{"formula": "SrCrO(AsO4)", "sg": "C2/c", "xc": "r2SCAN+U", "highest spin moment in any atom-centred sphere [Bohr magnetons]": 2.28, "stabilization energy of the best altermagnetic state over the best competing magnetic state [meV per magnetic atom]": -1.5}
{"formula": "TiSn2V2S6", "sg": "C2/m", "xc": "r²SCAN", "highest spin moment in any atom-centred sphere [Bohr magnetons]": 1.76}
{"formula": "Mn2Pd3Pt4", "sg": "C2/m", "xc": "r²SCAN", "highest spin moment in any atom-centred sphere [Bohr magnetons]": 4.10}
{"formula": "Mn(OH)Br", "sg": "C2/m", "xc": "r2SCAN+U+rVV10", "highest spin moment in any atom-centred sphere [Bohr magnetons]": 4.21}
{"formula": "CePdAl3", "sg": "I4mm", "xc": "r²SCAN", "highest spin moment in any atom-centred sphere [Bohr magnetons]": 0.91, "experiment": "CePdAl3 (orthorhombic, Cmcm): ordered moment 1.672 μB (single crystal, for Ce, 2.4 K, single-crystal neutron diffraction)"}
{"formula": "Mn2RuGe", "sg": "F-43m", "xc": "r²SCAN", "highest spin moment in any atom-centred sphere [Bohr magnetons]": 3.52}
{"formula": "KCuF5", "sg": "Immm", "xc": "r²SCAN", "highest spin moment in any atom-centred sphere [Bohr magnetons]": 0.37}